Calculated properties

1. GeSc₂Se₂Te₂ (R3m), external pressure of 2 GPa: PBE+D3(BJ) calculated energy gap 0.00 eV
2. Cd₃Hg₃SeTe₅ (Cm), uniaxial [100] strain of +1%: GGA-PBE calculated energy gap 0.00 eV
3. InFe2GaO6 (P-3m1), no spin: PBE+U calculated energy gap 0.00 eV
4. ordered W₀.₅Mo₀.₅O₃ (P4mm), +2% (001) biaxial strain: DFT-LDA (remark: doubtful: the gap is so narrow that the bands may be crossed or inverted) calculated energy gap 0.11 eV
5. CsPt2Se3 (R-3m), +1% biaxial strain in the (0001) plane: HSE06@PBE calculated energy gap 1.62 eV
6. ZrMoTi₂O₈ (C222): GGA-PBE calculated energy gap 0.00 eV
7. tantalum phosphide (P6̄m2), +1.2% (0001) biaxial strain: GGA-PBE calculated energy gap 0.00 eV [experimental value: unstrained TaP (I41md): band gap = 0 eV (metallic, no gap)]
8. ordered WSe₁.₅Te₀.₅ (P3m1), external pressure of 4 GPa: PBE0@PBE calculated energy gap 1.65 eV
9. bismuth scandate (P3m1): GW (G0W0@PBE) calculated energy gap 1.92 eV
10. GaSc₂N₃ (P3m1): PBEsol0 calculated energy gap 3.87 eV
11. TaNb₃C₂N₂ (R3̄m), -1.6% (0001) biaxial strain: GGA-PBE calculated energy gap 0.00 eV
12. BaSrZr₂O₆ (Amm2), +4.5% [010]/[001] shear strain: optB86b-vdW calculated energy gap 3.43 eV
13. NaAgO₂ (C2/m), +1.5% [010]/[100] shear strain: GGA-PBEsol calculated energy gap 0.66 eV
14. TiSi₃O₈ (P3m1), +4.5% (101̄0) biaxial strain: HSE calculated energy gap 5.43 eV
15. BiAlO₃ (R3m): r²SCAN+rVV10 calculated energy gap 2.95 eV
16. Mg₂GeZnO₄ (R3m): HSE03 calculated energy gap 2.44 eV